DFT results

triclinic nickel tungstate [P-1] by HISS (remark: not the ground state) → largest atomic spin magnetic moment 1.782 Bohr magnetons [measured: NiWO4 (P2/c): ordered moment = 2.25 μB (for Ni, by neutron diffraction, on a single crystal)]
tetragonal Cu2InO4 (copper indium oxide) [I41/a] by SevenNet-0 (machine-learned potential) → G_Hill 46.35 GPa, VRH Young's modulus 125.2 GPa, C11 210.4 GPa, C12 100.5 GPa, C13 97.41 GPa, C33 245.8 GPa